Calculated properties

Hf3ZrO8 in I-42m
functional: HSE06+D3(BJ)-ATM
calculated Eg: 6.11 eV

C, sheet, -0.8% biaxial strain in its plane
functional: GGA-PBEsol
calculated Eg: 0.00 eV

monoclinic W4Se3Te5 in Pm, no. 6, +1.5% isotropic strain within the (001) plane
functional: r²SCAN
calculated Eg: 0.00 eV

cubic perovskite NaMoO3
functional: GGA-PBE
calculated Eg: 0.00 eV

tetragonal NaSbO2 in P4mm, no. 99
functional: GW (G₀W₀@LDA)
calculated Eg: 2.08 eV

Zn5S2Se3 in I-4m2, +1.5% biaxial strain in the (100) plane
functional: r²SCAN
calculated Eg: 1.77 eV
lab value: ZnS0.4Se0.6 (alloy, F-43m): band gap = 2.83 eV (film, optical transmittance)

orthorhombic NbWS3Te in Pmm2, no. 25
functional: LDA
calculated Eg: 0.00 eV

TiWCr2C2 in P4mm, -1.5% uniaxial strain along [110]
functional: GGA-PBEsol
calculated Eg: 0.00 eV

cubic CO2 in P2_13, no. 198
functional: WC
calculated Eg: 4.14 eV

trigonal yttrium scandium indium nitride YScInN3 in P3m1, no. 156, +0.8% isotropic strain within the (10-10) plane
functional: LDA
calculated Eg: 1.04 eV

VSeTe, two-dimensional crystal
functional: HSE03
calculated Eg: 0.00 eV

tetragonal BaTiO3 in P4mm, no. 99, +1.5% equibiaxial strain in (001), other strain components zero
functional: HSE
calculated Eg: 3.26 eV
lab value: BaTiO3 (P4mm): band gap = 3.3 eV (n-type)